[AFQMC] zinc-blende BeTe, with r2SCAN cell and atomic positions (remark: in a supercell of 8 atoms, carried to the infinite crystal by the RPA): V/N = 22 Å³/atom
[r²SCAN+rVV10, corrected for spin-orbit coupling] cuprostibite (Cu2Sb): E_f = 0.0 eV/atom; vs experiment: formation enthalpy = -0.04 eV/atom (thermochemical compilation)
[MS2] rutile OsO2: Os spin magnetic moment m_s = 0.00 μB
[PBE+D3] tetradymite-type Sb2Te2Se: V/N = 30 Å³/atom; vs experiment: volume = 30.32 Å³/atom (302 K, diffraction)
[HSE06+D3] stephanite (Ag5SbS4): V/N = 20 Å³/atom; vs experiment: volume = 20.87 Å³/atom (diffraction)
[r²SCANh] RbBO2 (R-3c): V/N = 16 Å³/atom; vs experiment: volume = 16.12 Å³/atom (293 K, diffraction)
[HSEsol] chalcopyrite ZnGeAs2 (I-42d): bulk modulus B_0 = 75 GPa
[r2SCAN meta-GGA] C15 LaRu2 (Fd-3m): La spin magnetic moment m_s = 0.03 μB, Ru spin magnetic moment m_s = 0.17 μB
[AM05] CuAl2O4 (Fd-3m): lattice constant a = 8.088 Å; vs experiment: a = 8.078 Å (spinel)
[B3LYP] Al2SiO4(OH)2 (Pnma): calculated VBM–CBM gap = 7.7 eV
[BLYP] rock-salt LiI: bulk modulus B_0 = 17 GPa; vs experiment: bulk modulus = 17.1 GPa (ultrasonics)
[vdW-DF2] CaMn2O4 (Pbcm) (remark: in its own antiferromagnetic order): magnetic moment per atom = 0.0 μB per atom
[revPBE] skutterudite IrAs3: elastic stiffness coefficient c33 = 244 GPa, elastic stiffness coefficient c44 = 78.6 GPa, elastic stiffness coefficient c66 = 78.6 GPa
[HISS] Bi12GeO20 (I23), on the r2SCAN structure: calculated VBM–CBM gap = 4.2 eV; vs experiment: band gap = 3.2 eV (single crystal)
[PBE0] GdCd4O(BO3)3 (Cm): calculated VBM–CBM gap = 4.4 eV
[r2SCAN meta-GGA] Ta3N5 (Cmcm): E_f = -1.3 eV/atom; vs experiment: formation enthalpy = -849.8 kJ/mol (powder, high-temperature oxide melt drop solution calorimetry)
[r2SCAN meta-GGA] RuB2-type OsB2: E_f = -0.2 eV/atom
[B3LYP] IrSi3 (P63mc): V/N = 16 Å³/atom; vs experiment: volume = 13.57 Å³/atom (diffraction)
[rVV10] Be4B (P4/nmm): modulus of elasticity in shear (isotropic) = 153 GPa, E_iso = 337 GPa, aggregate Poisson's ratio = 0.102, elastic stiffness coefficient c11 = 378 GPa, elastic stiffness coefficient c12 = -15.8 GPa, elastic stiffness coefficient c13 = 57.4 GPa; vs experiment: shear modulus = 135 GPa (ceramic, contains BeO and BeB2 impurities, some porosity), Poisson's ratio = 0.094 (ceramic, 1.5% voids)
[HSE06 hybrid DFT] CaC2-type LuC2: V/N = 13 Å³/atom
[optB86b-vdW] NaV2O4 (C2/c): lattice constant a = 11.926 Å, b lattice parameter = 5.598 Å, cell length c = 4.879 Å, beta = 106.06 °
[r2SCAN meta-GGA] baghdadite (Ca3ZrSi2O9) (remark: of the electrons alone, at long wavelengths): refr. index = 1.77, birefringence δ = 0.0273; vs experiment: refractive index = 1.658 (baghdadite, at 589 nm, middle principal value)
[BLYP] monoclinic TaNi3: V/N = 13 Å³/atom; vs experiment: TaNi3 (Pmmn): volume = 12.22 Å³/atom (diffraction)
[SCAN] A15 V3Sn: magnetic moment per atom = 0.1 μB per atom
[HSE06 hybrid DFT] BaNiF4 (Cmc21), structure optimized with r2SCAN+U (remark: on the structure from r²SCAN+U, of the electrons alone, at long wavelengths): refr. index = 1.55, birefringence δ = 0.0396
[evGW0] rock-salt SrSe (Fm-3m), cell and ions relaxed in r2SCAN+rVV10: calculated VBM–CBM gap = 4.2 eV; vs experiment: optical gap = 3.73 eV (NaCl type, 300 K, absorption edge)
[HSEsol] ThOSe (P4/nmm): V/N = 19 Å³/atom; vs experiment: volume = 18.88 Å³/atom (100 K, diffraction)
[BLYP] eta-TiNi3: V/N = 12 Å³/atom; vs experiment: volume = 11.67 Å³/atom (diffraction)
[r2SCAN meta-GGA] rock-salt CaTe: lattice constant a = 6.381 Å; vs experiment: a = 6.345 Å (rocksalt)
[HSE06 hybrid DFT] orthorhombic perovskite NdScO3: static dielectric constant = 23; vs experiment: static permittivity = 24.6 (capacitance at room temperature)
[r²SCANh] Nd4InSbS9 (P43212), with r2SCAN cell and atomic positions (remark: 4f levels left out): calculated smallest valence-to-conduction band separation at the same k-point = 3.18 eV
[SCAN] Ba2YCu4O8 (Cmmm) (remark: in its own antiferromagnetic order): magnetic moment per atom = 0.0 μB per atom